Within r2SCAN, lanthanum gallogermanate (La<sub>3</sub>Ga<sub>5</sub>GeO<sub>14</sub>) (P3, #143) (remark: without LO-TO splitting) is found to have an ω<sub>max</sub>(Γ) of 772 cm⁻¹. Within r²SCAN0, rubidium yttrium fluoride (Rb<sub>3</sub>YF<sub>6</sub>) (P2<sub>1</sub>/c, #14) (remark: without LO-TO splitting) is found to have an ω<sub>max</sub>(Γ) of 469 cm⁻¹. Ce<sub>3</sub>GeO<sub>8</sub> (I-42m, #121) was studied in r2SCAN (remark: without LO-TO splitting), where its ω<sub>max</sub>(Γ) equals 697 cm⁻¹. Within r²SCANh, calcium azide (Ca(N<sub>3</sub>)<sub>2</sub>) (Fddd, #70) (remark: without LO-TO splitting) is found to have an ω<sub>max</sub>(Γ) of 2217 cm⁻¹. Cs2Hf2O5 (C2/m) was studied in r²SCAN0 (remark: without LO-TO splitting), where its ω<sub>max</sub>(Γ) equals 808 cm⁻¹. Within r²SCAN+U, iron oxide (Fe<sub>11</sub>O<sub>12</sub>) (P-1, #2) (remark: without LO-TO splitting) is found to have an ω<sub>max</sub>(Γ) of 542 cm⁻¹. Within r²SCAN0, TaBaF7 (#205) (remark: without LO-TO splitting) is found to have an ω<sub>max</sub>(Γ) of 671 cm⁻¹. Within r²SCANh, CaC2-type barium peroxide (remark: without LO-TO splitting) is found to have an ω<sub>max</sub>(Γ) of 936 cm⁻¹. Measurements on it find a highest zone-centre phonon of 843 cm⁻¹ (powder, Raman). Within r²SCAN+U, PbNi(BO<sub>3</sub>)<sub>2</sub> (R-3, #148) (remark: without LO-TO splitting) is found to have an ω<sub>max</sub>(Γ) of 1232 cm⁻¹. Within r²SCANh, PbSb2O6-type strontium metaantimonate (P-31m, #162) (remark: without LO-TO splitting) is found to have an ω<sub>max</sub>(Γ) of 682 cm⁻¹. Within r2SCAN, Li2ZrN2 (P-3m1) (remark: without LO-TO splitting) is found to have an ω<sub>max</sub>(Γ) of 639 cm⁻¹. K2NiF4-type barium orthostannate was studied in r²SCANh (remark: without LO-TO splitting), where its ω<sub>max</sub>(Γ) equals 617 cm⁻¹. Within PBEsol+U, VO2(M1) (P21/c) (remark: without LO-TO splitting) is found to have an ω<sub>max</sub>(Γ) of 801 cm⁻¹. When it is measured, the highest zone-centre phonon is 710 cm⁻¹ (low-temperature phase, infrared-active, E perpendicular to a_m, infrared spectroscopy).